Computed values

MnCr2O8 (P-3, No. 147), T = 300 K / r²SCAN+U+rVV10 / frequency at 50% cumulative lattice thermal conductivity 60 cm-1 / frequency at 90% cumulative lattice thermal conductivity 210 cm-1
Sr4FeMoO8 (C2/m) / r²SCAN+U and HSE06 / electronic dielectric constant 4.43 / ionic dielectric constant 22.1 / index of refraction 2.11 / Δn 0.099 / normal-incidence reflectance below the band gap 0.127 / electronic polarizability 24.9 Å³ per formula unit
YCrOTe2 (C2/m, No. 12) / r²SCAN (remark: without LO-TO splitting) / ω_max(Γ) 468 cm-1
AgGaSnTe4 (I-4, No. 82) / r²SCAN+rVV10 (remark: without LO-TO splitting) / ω_max(Γ) 205 cm-1
ZrRhAs (F-43m, No. 216) / r²SCAN / static dielectric constant κ 21.4
SrPtO3 (Cmcm, No. 63), hole carriers / r²SCAN+SOC (remark: The undoped crystal's own electrons and holes change the coefficient by 10 μV/K or more up to 10¹⁸ per cm³ at 900 K, and the second set's often at heavier doping and lower temperature too. Those values hang on the gap, and on giving electrons and holes the same relaxation time. r2SCAN usually makes a gap too narrow. HSE06 gives these bands a gap of 2.86 eV) / S (900 K, doping 1e+18 cm⁻³) 741 uV/K / S (900 K, doping 1e+19 cm⁻³) 642 uV/K / S (900 K, doping 1e+20 cm⁻³) 444 uV/K / S (900 K, doping 1e+21 cm⁻³) 244 uV/K
matteuccite (NaHSO4·H2O) / r²SCAN / refractive index for light polarized at θ = 35° from z and φ = 0° from x 1.439 / n (E ∥ b) 1.464 / refractive index for light polarized at θ = 55° from z and φ = 180° from x 1.487 [expt.: refractive index 1.46 (at 589 nm, middle principal value)]
ordered Sr3.5Ca0.5PtO6 (R32, No. 155), T = 600 K / r²SCAN / median heat-carrier MFP 14 nm / median phonon group velocity (heat-carrying modes) 2.8 km/s / median phonon lifetime (heat-carrying modes) 3.9 ps